Sr2Mg2SiGe in P4mm (-2.25% uniaxial strain along [110], other dimensions held) was studied in DFT (PBEsol) (remark: without LO-TO splitting), where its top optical phonon equals 295 cm-1. Within SevenNet-l3i5 (machine-learned potential), ZnZrIrNi in F-43m (at the lattice parameters of MgZrIrNi) (remark: without LO-TO splitting) is found to have a top optical phonon of 125 cm-1. Mg7S2Se3Te2 in R3m was studied in r²SCAN+rVV10, where its mean electron mass equals 0.24 m_e. Ba2MgCd3Ge4 in C222 ((001)-plane biaxial strain: +1%, cell clamped out of plane) was studied in PBEsol+D3(BJ), where its density of states within about 0.2 eV of the Fermi level equals 0.375 states/eV per atom. Sr3Y2O6 in I4/mmm was studied in SevenNet-0 (machine-learned potential), where its lowest optical phonon at the zone centre (negative if imaginary) equals -110.7 cm⁻¹. Ca2MnO3 in Immm was studied in PBEsol+DMFT, where its largest lasting moment of a d shell in the paramagnet equals 4.127 μB and its largest instantaneous moment of a d shell equals 4.230 μB. Within SevenNet-l3i5 (machine-learned potential), Ga2Al3P3Sb2 in R3m is found to have an elastic constant C44 of 27.37 GPa, a Poisson's ratio (Hill average) of 0.294, a Vickers hardness (empirical estimate) of 4.587 GPa, a longitudinal speed of sound in a polycrystal of 5.208 km/s, a transverse speed of sound in a polycrystal of 2.816 km/s and an elastic Debye temperature of 323.8 K. Ta2VMo3 in P4/mmm was studied in r2SCAN meta-GGA, where its energy of formation equals -0.15 eV/atom. Mg4SnZnO6 in P-3m1 was studied in DFT-LDA, where its mean electron mass equals 0.75 m_e. SrPbCd2O2S2 in P3m1 was studied in mBEEF, where its hole mass (harmonic mean over directions) equals 3.659 m_e. Hf2Ir2BiSb in P-4m2 was studied in r2SCAN meta-GGA, where its volume equals 21.4 Å³/atom. Sr3Y4O9 in R3 was studied in r2SCAN meta-GGA, where its lattice constant a equals 5.950 Å, its lattice constant c equals 25.24 Å, its density equals 4.908 g/cm³, its mean distance to the nearest neighbour equals 2.269 Å and its mean distance from Sr to its 3 nearest neighbours equals 2.481 Å. Within DFT (PBEsol), Ta5Sn in Cmmm is found to have an elastic Debye temperature of 263.6 K. Experimentally, MgZn2O3 (alloy, P63mc) has a band gap of 3.99 eV (film, optical transmission). MgZn2O3 in P3m1 was studied in PBE0, where its calculated smallest direct gap equals 3.670 eV. La2FeAlO6 in I4/m (+3% biaxial strain in the (001) plane, other dimensions held) was studied in r2SCAN meta-GGA (remark: not the ground state), where its lowest optical phonon at the zone centre (negative if imaginary) equals -98.96 cm⁻¹. Within OFR2, Ta2VSi2C5 in P3m1 is found to have a density of states within about 0.2 eV of the Fermi level of 0.406 states/eV per atom. Within RS-DDH, MgTlBiCl6 in P312 is found to have a calculated band gap of 5.70 eV. Within rev-vdW-DF2, tellurium disulfide (TeS2) in R-3m (+3.6% uniaxial deformation along [11-20], cell otherwise fixed) is found to have an energy relative to the unstrained cell of 8.425 meV/atom and a uniaxial stress, positive in tension of 2.963 GPa. Within HSE06 hybrid DFT, SrSnZnSb2 in Cmc2_1 is found to have a volume of 29.7 Å³/atom. ZrSn2S3Se3 in P3m1 (under uniaxial strain of -0.75% in the [11-20] direction) was studied in PET-MAD-S 1.6+D3(BJ) (machine-learned potential), where its volume equals 24.4 Å³/atom. NiIn6 in P4/mmm was studied in HSE06 hybrid DFT, where its density of states within about 0.2 eV of the Fermi level equals 0.379 states/eV per atom. Ca2LaBiO6 in R-3 was studied in r²SCAN+rVV10, where its calculated band gap equals 2.92 eV. Within r2SCAN meta-GGA, AgMg2AlO4 in I-42m is found to have an energy of formation of -2.46 eV/atom. MgY2SiO6 in I4/m (at the lattice parameters of MgLa2SiO6) was studied in DFT (PBEsol), where its static permittivity equals 62.6. Within M06-SX, InAlPAs in P-4m2 is found to have a calculated band gap of 1.88 eV. Sn2PtSe3S3 in P1 was studied in DFT (PBEsol) (remark: doubtful: it includes the strain energy of another functional's geometry), where its energy of mixing from Sn2PtSe6 and Sn2PtS6 in the P-31m structure equals 1.951 meV/atom. Within r2SCAN meta-GGA, RbKZnO2 in I4mm is found to have a hole mass (harmonic mean over directions) of 2.294 m_e. HfZrInN in P-3m1 was studied in MACE-MPA-0 (machine-learned potential), where its elastic constant C44 equals 77.74 GPa, its Poisson's ratio (Hill average) equals 0.286, its longitudinal speed of sound in a polycrystal equals 5.033 km/s, its transverse speed of sound in a polycrystal equals 2.755 km/s and its elastic Debye temperature equals 354.3 K. Within PBE0+SOC, Al2GeS in I-42d (ε_biax = -1.5% in the (110) plane) is found to have a volume of 21.5 Å³/atom. Within r2SCAN meta-GGA, LaZnSi in P4/nmm is found to have a density of states within about 0.2 eV of the Fermi level of 0.821 states/eV per atom, a Drude plasma energy (mean over directions) of 3.614 eV, a Drude plasma energy (in the basal plane) of 4.185 eV, a Drude plasma energy (along c) of 2.038 eV, a resistivity times mean free path, ρλ (mean over directions) of 16.12 10⁻¹⁶ Ω m² and a resistivity times mean free path, ρλ (in the basal plane) of 12.91 10⁻¹⁶ Ω m². Ta2ZrCN2 in P3m1 was studied in r2SCAN meta-GGA, where its volume equals 11.3 Å³/atom. Within optB86b-vdW, NiC2N2SeS in Cm (remark: doubtful: it includes the strain energy of another functional's geometry) is found to have an energy of formation of 0.22 eV/atom.